Computed values

formula  symmetry  case  functional  volume [Å³ per atom]  experimental value
hexagonal close-packed Ti  -  uniaxial strain ∥ [11̄00]: +1.5%  DFT-PBE  17  unstrained Ti (P63/mmc): volume = 17.64 Å³/atom (diffraction)
In2AlP2Sb  Imm2  +1% uniaxial strain along [001]  DFT-r2SCAN  27  -